| Crystal | Space group | System | Method | Result | experiment |
|---|---|---|---|---|---|
| NaSrPt | #62 | wavelength: 633, thickness: 10 | GGA-PBEsol | volume-normalized absorption cross-section of a small spherical particle in water, averaged over λ = 400–700 nm 22.7 μm² per μm³; volume-normalized absorption cross-section of a small spherical particle in water, averaged over λ = 700–1350 nm 10.9 μm² per μm³; mean imaginary relative permittivity ε″ due to interband transitions in the 800–2500 nm range 21.4 | - |
| BaCdS2 | Pnma | - | r²SCAN | calculated smallest direct band-gap energy Eg,dir 2.27 eV | - |
| LaCu₂Si₂ | #139 | - | r²SCAN | ρph(300 K) along the best-conducting direction (r2SCAN) 12.31 μΩ-cm; resistivity ratio of the least conductive to the most conductive direction at the r2SCAN level 1.08; ρph(77 K) from Ziman's formula with r2SCAN 1.84 μΩ-cm; temperature coefficient of the phonon-limited resistivity at room temperature in r2SCAN 0.38 % per K; electron momentum relaxation time at room temperature (Drude model) 15.0 fs; intraband plasma energy at the r2SCAN level 5.03 eV | - |
| Sr₅Hg₇Ti₁₂O₃₆ | #44 | - | r²SCAN | calculated density 7.11 g/cm^3; decomposition energy (negative if stable) 36 meV per atom; cohesive energy (E_coh) 5.51 eV/atom | - |
| Li₃Lu₂Te₄ | #166 | - | r²SCAN+rVV10 | volume per atom 25 A^3/atom | - |
| Ba₈Bi₂P₃I | #5 | - | r²SCANh | E_form -1.4 eV/atom | - |
| Cu3Si5P8 | Pmm2 | - | PBEsol, at 300 K with vibrations | V(300 K) from PBEsol including phonons 17.73 A^3/atom | - |
| YHgBi | #129 | - | r²SCAN+rVV10 | volume per atom 28 A^3/atom | - |
| NaAg₂BiCl₆ | #148 | - | r²SCAN+rVV10 | volume per atom 26 A^3/atom | - |
| rock-salt strontia | #225 | - | r²SCAN, at 300 K with vibrations | r2SCAN volume at room temperature including vibrational effects 17.41 A^3/atom | volume = 17.18 Å³/atom (diffraction) |
| PdInGaTe₄ | #82 | - | r²SCAN+rVV10 | E_form -0.4 eV/atom | - |
| YIr₃Ga₂ | #191 | - | r²SCAN | volume per atom 17 A^3/atom | - |
| As₄O₆ (arsenic(III) oxide) | #217 | - | r²SCAN+rVV10 | calculated density 3.45 g/cm^3; decomposition energy (negative if stable) 87 meV per atom; cohesive energy (E_coh) 4.15 eV/atom | As4O6 (arsenolite, Fd-3m): density = 3.865 g/cm³ (X-ray density); As4O6 (arsenolite, Fd-3m): cohesive energy = 4.1007 eV per atom (0 K) |
| Ag₂HgI₂Br₂ | #5 | - | r²SCAN | E_form -0.4 eV/atom | - |
| Hg(SCN)Cl | Pnma | - | r²SCAN+rVV10 | E_form -0.1 eV/atom | - |
| ScZrN₂ | #131 | - | r²SCAN | calculated VBM–CBM gap 0.0 eV | - |
| CuTe (copper(II) telluride) | #129 | - | r²SCAN+rVV10 | calculated density 7.00 g/cm^3; cohesive energy (E_coh) 3.39 eV/atom; total DOS at the Fermi energy 0.506 per eV per atom | CuTe (Pmmn): cohesive energy = 578 kJ/mol, or 3 eV per atom (heats of formation); CuTe (orthorhombic, Pmmn): density = 7.09 g/cm³ (298 K) |
| MoPtAl | #216 | - | r²SCAN, from the optical spectrum | plasma frequency ωp of the free electrons 2.14 eV | - |
| HgAu2O4 | I41/a | - | r²SCAN | bulk modulus 112 GPa | - |
| LaAl₂Si₂ | #164 | - | r²SCAN | minimum eigenvalue of the electron-phonon resistivity tensor ρe-ph at room temperature 14.79 μΩ-cm; ratio of the resistivity along the least conductive direction to that along the most conductive 5.97; ρph(77 K) from Ziman's formula with r2SCAN 2.78 μΩ-cm; temperature coefficient of the phonon-limited resistivity at room temperature in r2SCAN 0.38 % per K; Drude mean free time of electrons at room temperature from the r2SCAN functional 12.6 fs; intraband plasma energy at the r2SCAN level 4.36 eV | - |
| GaRhO₃ | #148 | start: r²SCAN | G0W0@r²SCAN | minimum direct G0W0 band gap (r2SCAN starting point) 3.01 eV; offset of the smallest direct gap above the band gap in G0W0 starting from r2SCAN 0.05 eV | - |
| AuAlS₃ | #51 | - | HSE06+D3 | E_form -0.5 eV/atom | - |
| LiCa₂Pd₂ | #71 | compare: mixture | RPBE against the same mixture | E_RPBE(compound) − E_RPBE(competing-phase mixture) -18 meV per atom | - |
| CsY(CO₃)₂ | #166 | - | HSE | calculated smallest direct band-gap energy Eg,dir 5.79 eV; calculated density 3.50 g/cm^3; decomposition energy (negative if stable) -54 meV per atom | - |